Calculated properties

KGdRu2S6 [P4/mmm]
functional: r²SCAN
theoretical VBM–CBM gap: 0.0 eV

Mg1 Zn1 [R$\bar{3}$m], at 5 GPa
functional: r²SCAN
theoretical VBM–CBM gap: 0.0 eV
observed: Mg1 Zn1 (phase not stated) at ambient pressure: band gap = 0 eV (metallic, no gap)

La2 Lu1 O6 Y1 [Pm], +0.8% biaxial strain in the (100) plane
functional: GGA-PBE
theoretical VBM–CBM gap: 3.9 eV

K2 Nb1 O6 Ta1 [P4/mmm]
functional: GGA-PBE
theoretical VBM–CBM gap: 1.6 eV
observed: KTa0.5Nb0.5O3 (alloy): band gap = 3.6 eV

orthorhombic MgGeN$_2$
functional: HSE06@PBE
theoretical VBM–CBM gap: 4.1 eV
observed: MgGeN2 (Pna21): band gap = 4.28 eV (film, optical transmittance)

Na1 O1 Rb1 [P4/nmm]
functional: DFT-LDA
theoretical VBM–CBM gap: 1.0 eV

IrPt2 [Immm], +3% biaxial strain in the (001) plane, other dimensions held
functional: revTPSS
theoretical VBM–CBM gap: 0.0 eV

La1 Lu1 Mg1 O4 [I4mm], at 6 GPa
functional: PBEsol+D3
theoretical VBM–CBM gap: 2.8 eV

As2 Ge1 O1 Si1 [Cc], -3.6% biaxial strain in the (100) plane
functional: r²SCAN
theoretical VBM–CBM gap: 0.8 eV

SiGe5N8 [Pm], +3% biaxial strain in the (001) plane, other dimensions held
functional: rSCAN
theoretical VBM–CBM gap: 1.9 eV

zinc-blende HgTe
functional: PBEsol0
theoretical VBM–CBM gap: 0.5 eV
observed: band gap = 0.0 eV (300 K)

scheelite SrWO4 [I41/a], at 5 GPa
functional: HSE06@PBE
theoretical VBM–CBM gap: 6.3 eV

Cd1 Cu2 S2 Sn1 Te2 [Fmm2], +2% biaxial strain in the (001) plane
functional: GGA-PBE
theoretical VBM–CBM gap: 0.0 eV

Al1 Cu2 O4 Sc1 [C2/m]
functional: GGA-PBE
theoretical VBM–CBM gap: 1.9 eV

Ge2 S1 Te1 [Cm], +2% biaxial strain in the (001) plane
functional: GW (G₀W₀@PBE)
theoretical VBM–CBM gap: 0.3 eV

cristobalite-type GeO$_2$ [P4$_1$2$_1$2], +1.2% biaxial strain in the (001) plane
functional: HSE06@PBE
theoretical VBM–CBM gap: 5.3 eV
observed: unstrained GeO2 (rutile, P42/mnm): band gap = 4.68 eV